Calculated properties

Task: estimate the r2SCAN meta-GGA result for Cs2RbBiF6 [Fm-3m] (remark: without LO-TO splitting).
Answer: highest zone-center phonon frequency 469 cm⁻¹

Q: What does r²SCAN+rVV10 give for PbRb<sub>2</sub>F<sub>4</sub> [I4/mmm, #139] (remark: without LO-TO splitting)?
A: The highest zone-center phonon frequency is 340 cm⁻¹.

Q: What does r2SCAN meta-GGA give for Ti<sub>2</sub>SrBaO<sub>6</sub> [Pmm2, #25] (remark: without LO-TO splitting)?
A: The highest zone-center phonon frequency is 779 cm⁻¹.

Q: What does r2SCAN meta-GGA give for RaCO<sub>3</sub> [R3m, #160] (remark: without LO-TO splitting)?
A: The highest zone-center phonon frequency is 1408 cm⁻¹.

Q: What does r2SCAN meta-GGA give for beta-LiNaSO<sub>4</sub> [P31c, #159] (remark: without LO-TO splitting)?
A: The highest zone-center phonon frequency is 1219 cm⁻¹.

Task: estimate the HSE06 hybrid DFT result for Ba<sub>2</sub>B<sub>3</sub>S<sub>6</sub>Br [P-6, #174] (remark: without LO-TO splitting).
Answer: highest zone-center phonon frequency 961 cm⁻¹

Task: estimate the r2SCAN meta-GGA result for CaRe2O8 [P-3m1] (remark: without LO-TO splitting).
Answer: highest zone-center phonon frequency 1036 cm⁻¹

Experimentally, LiNbO3 (R-3) has a highest zone-centre phonon of 738 cm⁻¹ (powder, Raman scattering).
Task: estimate the HSE06 hybrid DFT result for ferroelectric LiNbO3 [R3c] (remark: without LO-TO splitting).
Answer: highest zone-center phonon frequency 915 cm⁻¹